Computed values

## tetragonal PdSi [P4/nmm]
AM05 results
DOS within ~0.2 eV of EF: 0.257 states/eV per atom
⟨vF⟩: 7.137 10⁵ m/s

## SiGe [Imm2], -2.4% biaxial strain in the (001) plane
LDA results
strain energy per atom: 12.66 meV/atom
mean in-plane stress σ∥ (positive = tensile): -3.850 GPa

## tetragonal WRuPtNi [I-4m2]
r²SCAN+rVV10 results
formation energy per atom: -0.15 eV/atom

## wurtzite CdSe, at 6 GPa
PBEsol results
Hill-averaged shear modulus GH: 8.99 GPa
modulus of elasticity (Hill average): 25.98 GPa
elastic tensor component C11: 90.11 GPa
elastic tensor component C12: 77.46 GPa
elastic tensor component C13: 67.72 GPa
expt.: CdSe (P63mc) at ambient pressure: shear modulus 15.3 GPa, Young's modulus 42 GPa, C11 74.1 GPa, C12 45.2 GPa, C13 39.26 GPa (single crystal, 298 K)